Simulation summary

DFT-HSE06 gives rhombohedral ordered Si0.5Ge0.5 in R3m, No. 160 (+0.5% (11-20) biaxial strain) a calculated lowest direct band-gap energy E_dir of 1.377 eV.

As measured, unstrained MnCr2O4 (Fd-3m) has a band gap of 2.5 eV (single crystal, 10 K, optical conductivity onset from reflectivity). DFT-PBEsol gives tetragonal MnCr2O4 (manganese chromium oxide) in I4_1md, No. 109 (+3% (100) biaxial strain, out-of-plane dimension fixed) a calculated lowest direct band-gap energy E_dir of 1.090 eV.

DFT-HSE06 gives trigonal ordered ZnS0.5Se0.5 in P3m1, No. 156 (+1.6% (0001) biaxial strain, out-of-plane dimension fixed) a calculated lowest direct band-gap energy E_dir of 2.562 eV.

LAK predicts that a two-dimensional (2D) nanosheet of ordered Hf0.5Ti0.5AsBr (under an in-plane biaxial strain of +4%) has a calculated lowest direct band-gap energy E_dir of 1.885 eV.

HSE06@PBE predicts that orthorhombic HfP2S6 in Fdd2, No. 43 (-0.5% (001) biaxial strain) has a calculated lowest direct band-gap energy E_dir of 3.484 eV.

revPBE gives cubic CsO4Cl (+1.2% (111) biaxial strain) a calculated lowest direct band-gap energy E_dir of 5.231 eV.

DFT-PBEsol gives Mg2Zn2SSe3 in P3m1 a calculated lowest direct band-gap energy E_dir of 1.779 eV.

GW (G0W0 from PBE) gives hexagonal MgIn2SiO6 in P-6m2, No. 187 a calculated lowest direct band-gap energy E_dir of 1.663 eV.

DFT-PBE predicts that BaNCTeCl in P21/m (+1.2% biaxial strain in the (100) plane) has a calculated lowest direct band-gap energy E_dir of 2.802 eV.

WC gives alpha-Mg3Sb2 (using the Mg3Bi2 cell parameters) (remark: doubtful: the gap is so narrow that the bands may be crossed or inverted) a calculated lowest direct band-gap energy E_dir of 0.776 eV.

DFT (LDA) gives InGa2P3 in P3m1 a calculated lowest direct band-gap energy E_dir of 0.850 eV.

As measured, unstrained HfO2 (monoclinic, P21/c) has a smallest direct gap of 5.61 eV (powder, 300 K, diffuse reflectance). HSE06@PBE gives OI-HfO2 (-1.6% (001) biaxial strain) a calculated lowest direct band-gap energy E_dir of 5.888 eV.